[r2SCAN-L] (010)-oriented Ba₂In surface (Pnma), slab thickness = 11.7 Å: vacuum work function = 2.5 eV
[GGA-PBEsol] (001)-oriented Ir₂NiO₆ surface (P4₂/mnm), slab thickness = 13.9 Å: average nearest-neighbor distance ⟨dNN⟩ = 1.876 angstrom, film thickness (nucleus to nucleus) = 13.73 angstrom, shortest nearest-neighbor distance = 1.749 angstrom
[r²SCAN] CaBi2O6 (P-31m): lattice parameter a = 5.533 angstrom, unit cell dimension c = 5.001 angstrom
[GGA-PBEsol] (110)-oriented FeCo₂ surface (C2/m), slab thickness = 13.6 Å: net spin moment = 2.1 μ_B/atom
[r²SCAN] Mo6S7Br (P1), close pair: E_int of the pair (< 0 for attraction) = 0.522 eV
[r2SCAN+SOC] HfTiCu2Ge4 (P4mm), W substituting for Ti, 1 in 4: DOS within ~0.4 eV of EF = 0.293 states/eV per atom
[r²SCAN] (110)-oriented Hf₂TiRh₃ surface (P4/mmm), slab thickness = 8.7 Å: vacuum work function = 4.1 eV
[SevenNet-0 (machine-learned potential)] Cu₂HgGeTe₄ (Fmm2): volume = 30 Å³/atom
[WC] (110)-oriented SnSSe surface (F4̄3m), slab thickness = 9.4 Å: ionization potential = 5.5 eV
[HSE] Ti₃Ga₂N (P4₁32) (remark: doubtful: it includes the strain energy of another functional's geometry): formation enthalpy = -1.0 eV/atom
[r²SCAN] Hf₂Ta₂WC₅ (R3̄m), neutral missing carbon atom (next to 3 Ta and 3 W), periodic cell with 40 atoms: mean outward relaxation of the nearest neighbours around the defect = -0.035 angstrom, largest host-atom relaxation distance = 0.092 angstrom
[rev-vdW-DF2] Sc₅InN₆ (Pmmm), neutral nitrogen self-interstitial, periodic cell with 48 atoms: total spin magnetic moment of the cell = 1 Bohr magnetons, highest spin moment of any atom = 0.218 Bohr magnetons
[HSE] (100)-oriented Ca₃Mg₂In₂ surface (Immm), slab thickness = 9.3 Å: DOS within ~0.2 eV of EF = 0.482 states/eV per atom
[GGA-PBEsol] sellaite (magnesium fluoride), (110) slab, slab thickness = 16.4 Å: ionization potential = 8.9 eV
[HSE03] (101̄0)-oriented Pd₆Cu₂Ge surface (P6̄2m), slab thickness = 6.3 Å (remark: doubtful): vacuum work function = 4.7 eV
[r²SCAN] Ti8GaC4 (C2/m): DOS within ~0.4 eV of EF = 0.552 states/eV per atom
[r²SCAN] KPF₆ (potassium hexafluorophosphate) (R3̄), (112̄0) slab, slab thickness = 7.3 Å: surface energy σ = 0.1 J m⁻²
[HSE] Cu2SiS3 (Imm2): calculated direct band gap = 1.232 eV [measured: Cu2SiS3 (Cc): band gap = 2.56 eV (powder)]
[SevenNet-l3i5 (machine-learned potential)] (110)-oriented CaCl2-type platinum dioxide surface, slab thickness = 6.4 Å: surface energy σ = 1.0 J m⁻²
[HSE] Ca₂Pd₃AgAs₄ (P4̄m2), neutral antisite arsenic on the calcium sublattice, 40-atom host supercell, chemical potentials taken from the elemental phases (remark: doubtful: it includes the strain energy of another functional's geometry): energy of formation = 3.9 eV
[HSE06+D3] NbSe₂Cl₂ (P1̄), freestanding sheet, 1L: average electron effective mass = 1.32 m_e
[BEEF-vdW] (112̄0)-oriented CaVB₄ surface (P6/mmm), slab thickness = 9.1 Å: vacuum work function = 3.6 eV
[r²SCAN] NaFeS2O8 (C2/m), neutral H interstitial, 36-atom cell (remark: not the ground state): total spin magnetic moment of the cell = 14 Bohr magnetons, highest spin moment of any atom = 3.943 Bohr magnetons
[MGGAC] Ta2VFe (P4/mmm) (remark: doubtful): DOS within ~0.2 eV of EF = 0.710 states/eV per atom, mean Fermi velocity ⟨vF⟩ = 4.106 10⁵ m/s, highest spin moment of any atom = 1.266 Bohr magnetons
[DFT-LDA] Sc₁₀Sb₃As₃ (P6̄2m), neutral antimony self-interstitial, 32-atom host supercell, chemical potentials taken from the elemental phases (remark: doubtful: it includes the strain energy of another functional's geometry): energy of formation = -2.3 eV
[HSE06+D3(BJ)] In₅Ga₃TeSe₇ (Pm), neutral antisite gallium on the selenium sublattice (site 4 of 7), 32-atom host supercell, chemical potentials taken from the elemental phases (remark: doubtful: it includes the strain energy of another functional's geometry): energy of formation = 3.4 eV
[GW (G₀W₀@HSE06)] CaV2O5 (P21/m) (remark: doubtful): calculated width of the largest electronic gap close to EF = 3.995 eV
[r2SCAN+D3(BJ)] Mg4CuZn (I422), (100) surface, 16.4 Å film: vacuum work function = 3.5 eV
[rVV10] hexagonal GST-147 (P3̄m1), germanium-site thallium, substitution level 1/4: calculated HOMO-LUMO energy gap ΔEHL = 0.000 eV
[r2SCAN+D3(BJ)] Rb₂MoO₂S₂ (C2/c), molybdenum-site niobium, substitution level 1/4: total spin magnetic moment of the cell = 1 Bohr magnetons, highest spin moment of any atom = 0.344 Bohr magnetons
[r²SCAN] FeAl6Ge2 (P31m), As substituting for Ge, 1 in 12: lattice parameter a = 6.707 angstrom, unit cell dimension c = 3.645 angstrom, mean dopant–neighbour distance over the 9 closest atoms = 2.776 angstrom, ΔV_atom/V_atom = 0.050 %
[r2SCAN+rVV10] NaHf2N3 (P-3m1): calculated width of the largest electronic gap close to EF = 2.291 eV, calculated HOMO-LUMO energy gap ΔEHL = 2.291 eV